rhombohedral chromic sulphate (R-3, no. 148) by r2SCAN+U → B_0 64 GPa
orthorhombic AlB8Mg2Ti (Pmmm, no. 47) by DFT (r2SCAN) → B_0 187 GPa
monoclinic NbO15V5 (Cm, no. 8) by DFT (r2SCAN) → B_0 57 GPa
rhombohedral GaSbSe3 (R3m, no. 160) by r2SCAN+rVV10 → B_0 34 GPa
orthorhombic Al9Co3Nd2 (Cmcm, no. 63) by DFT (r2SCAN) → B_0 114 GPa
orthorhombic magnesium cobaltite (Pnma, no. 62) by DFT (r2SCAN) → B_0 236 GPa
cubic O8Sc7Y (Fm-3m, no. 225) by DFT (r2SCAN) → B_0 187 GPa
orthorhombic diyttrium trisulfide (Pnma, no. 62) by r2SCAN+rVV10 → B_0 87 GPa
hexagonal Nb3O6Sc (P-62m, no. 189) by DFT (r2SCAN) → B_0 180 GPa
rhombohedral FeMn3Y2 (R-3m, no. 166) by DFT (r2SCAN) → B_0 59 GPa
monoclinic calcium neptunate (C2/m, no. 12) by r2SCAN+U → B_0 135 GPa
orthorhombic HfO5Y2 (Cmcm, no. 63) by DFT (r2SCAN) → B_0 153 GPa
hexagonal BLaRh3Si (P-6m2, no. 187) by DFT (LDA) → B_0 210 GPa
rhombohedral MnO6PdPt2 (R3, no. 146) by r2SCAN+U → B_0 179 GPa
manganese aluminium boride MAB phase (Cmmm, no. 65) by DFT-PBEsol → B_0 240 GPa
tetragonal AsBi3Ga4 (I-42m, no. 121) by DFT (r2SCAN) → B_0 48 GPa
rock-salt SnAs (Fm-3m) by r2SCAN+rVV10 → B_0 76 GPa
cubic Mn2O7Sm2 (Fd-3m, no. 227) by r2SCAN+U → B_0 198 GPa
monoclinic In2K2S3Te (C2/c, no. 15) by r2SCAN+rVV10 → B_0 22 GPa
trigonal CuScTe2 (P3m1, no. 156) by r2SCAN+rVV10 → B_0 63 GPa
orthorhombic neodymium borate (Pnma, no. 62) by DFT (r2SCAN) → B_0 124 GPa
monoclinic Ag3CoMnNiO6 (C2, no. 5) by r2SCAN+U → B_0 160 GPa
Ga2S3 (Imm2) by DFT (r2SCAN) → B_0 37 GPa [expt.: Ga2S3 (Cc): bulk modulus 47 GPa (powder, high-pressure X-ray diffraction)]
rhombohedral Sc2Se4Sn (R-3m, no. 166) by r2SCAN+rVV10 → B_0 38 GPa